{"formula": "half-Heusler YPtBi", "xc": "RPBE", "volume [Å³/atom]": 26.1}
{"formula": "AuSn", "sg": "R-3m", "xc": "DFT-PBEsol", "volume [Å³/atom]": 22.3, "experiment": "AuSn (P63/mmc): volume 22.35 Å³/atom (diffraction)"}
{"formula": "CeO2", "sg": "P4_2/mnm", "xc": "DFT-r2SCAN", "volume [Å³/atom]": 15.7, "experiment": "CeO2 (Fm-3m): volume 13.19 Å³/atom (295 K, diffraction)"}
{"formula": "WMoSe4", "sg": "P21/m", "case": "-2.4% uniaxial strain along [100]", "xc": "PBE+D3(BJ)", "volume [Å³/atom]": 20.1}
{"formula": "Ag3In4", "sg": "I4/mmm", "xc": "PET-OMAD-S (machine-learned potential)", "volume [Å³/atom]": 21.3}
{"formula": "tetragonal BaTiO3", "sg": "P4mm", "case": "at 4 GPa", "xc": "DFT-PBEsol", "volume [Å³/atom]": 12.4, "experiment": "BaTiO3 (P4mm) at ambient pressure: volume 12.85 Å³/atom (diffraction)"}
{"formula": "HfGe4SiN8", "sg": "R3m", "case": "under biaxial strain of -1.6% in the (10-10) plane", "xc": "SevenNet-0 (machine-learned potential)", "volume [Å³/atom]": 10.4}
{"formula": "HfZrGe2O8", "sg": "I-4", "xc": "DFT-PBEsol", "volume [Å³/atom]": 10.3}
{"formula": "ordered Hf0.25Ti0.75O2", "sg": "Pm", "xc": "PET-OMAD-S (machine-learned potential)", "volume [Å³/atom]": 17.4}
{"formula": "tetragonal PbTiO3", "sg": "P4mm", "xc": "DFT-PBEsol", "volume [Å³/atom]": 12.6, "experiment": "volume 12.62 Å³/atom (298 K, diffraction)"}
{"formula": "SiO2", "sg": "Fd-3m", "case": "under uniaxial strain of -1.2% in the [111] direction", "xc": "DFT-PBEsol", "volume [Å³/atom]": 17.0, "experiment": "unstrained SiO2 (Fd-3m): volume 15.04 Å³/atom (diffraction)"}
{"formula": "NbW2PdSi5", "sg": "Cm", "xc": "DFT-r2SCAN", "volume [Å³/atom]": 14.3}